Computed values

* C$_{8}$H$_{12}$CuN$_{6}$O$_{4}$ in P$\bar{1}$: r²SCAN+rVV10 mean atomic volume 9 A^3/atom
* NiP$_{4}$O$_{11}$ in P$\bar{1}$: r²SCAN+U mean atomic volume 12 A^3/atom [experimental value: volume 12.17 Å³/atom (diffraction)]
* Ca$_{2}$ScHfAs$_{4}$ (calcium scandium hafnium arsenide) in P2/m: r2SCAN mean atomic volume 23 A^3/atom
* ZrNi$_{5}$Si (zirconium nickel silicide) in P4/mmm: r2SCAN mean atomic volume 13 A^3/atom
* MgRh$_{2}$IrB (magnesium rhodium iridium boride) in P4/mmm: r2SCAN mean atomic volume 14 A^3/atom
* Ta4GeSiC2 in P-6m2: r2SCAN mean atomic volume 14 A^3/atom
* CsTe$_{2}$F$_{9}$ in P$\bar{1}$: r²SCAN+rVV10 mean atomic volume 17 A^3/atom
* C$_{8}$H$_{14}$I$_{2}$N$_{2}$ in Cmce: r²SCAN+rVV10 mean atomic volume 11 A^3/atom
* Hf-Mn-In compound Hf$_{5}$Mn$_{4}$In in P4/mmm: r2SCAN mean atomic volume 18 A^3/atom
* Ba-Sr-Au compound Ba$_{3}$SrAu$_{2}$ in C2/m: r²SCAN+rVV10 mean atomic volume 46 A^3/atom
* RbAs$_{4}$O$_{6}$F in P6/mmm: r²SCAN+rVV10 mean atomic volume 17 A^3/atom
* SrBiAuSe$_{3}$ (strontium bismuth gold selenide) in P2$_{1}$/m: r²SCAN+rVV10 mean atomic volume 26 A^3/atom
* Ca$_{2}$Cu$_{3}$Si$_{2}$ (calcium copper silicide) in C2/m: r2SCAN mean atomic volume 18 A^3/atom
* CsTlTcF$_{6}$ (cesium thallium technetium fluoride) in P4$_{2}$nm: r2SCAN mean atomic volume 22 A^3/atom
* MnRhSe$_{4}$ (manganese rhodium selenide) in P2/m: r²SCAN+rVV10 mean atomic volume 20 A^3/atom
* La$_{3}$Rh$_{9}$GeB$_{2}$ in P$\bar{3}$m1: r2SCAN mean atomic volume 17 A^3/atom